Calculated properties

crystal; space group; system; lab value; method; remark; highest zone-center phonon frequency [cm⁻¹]
half-Heusler TiIrAs; F4̄3m; -; -; PET-OMAD-S (machine-learned potential); without LO-TO splitting; 251
TaIrGe; P6̄2m; -; -; PET-OMat-S (machine-learned potential); without LO-TO splitting; 274
HfTe2; P63mc; +2% biaxial strain in the (0001) plane; -; optB88-vdW; without LO-TO splitting; 170
PbO₂; I4/m; -; PbO2 (P42/mnm): highest zone-centre phonon = 653 cm⁻¹ (Raman); HSE06; without LO-TO splitting; 656
LaAu5F8; I-4m2; -; -; r2SCAN; without LO-TO splitting; 502
ZnY3N; Pmmm; -; -; r2SCAN; without LO-TO splitting; 434
MgCd₂ZnSO₃; Pm; under uniaxial strain of +0.8% in the [010] direction; -; r2SCAN; without LO-TO splitting; 532
SrNiAuCd; R3m; +1.5% (112̄0) biaxial strain; -; SevenNet-l3i5 (machine-learned potential); without LO-TO splitting; 171